Benchmark for Rb2MnS2 (Ibam)

Volume
- calculated, GGA-PBEsol: 28.37 Å³/atom
- calculated, PET-OMat-S (machine-learned potential): 30.45 Å³/atom
- calculated, SevenNet-l3i5 (machine-learned potential): 30.42 Å³/atom
- calculated, GGA-PBE: 30.45 Å³/atom
- calculated, r²SCAN: 29.42 Å³/atom
- calculated, r2SCAN+rVV10: 28.69 Å³/atom
- experiment: 29.44 Å³/atom (diffraction)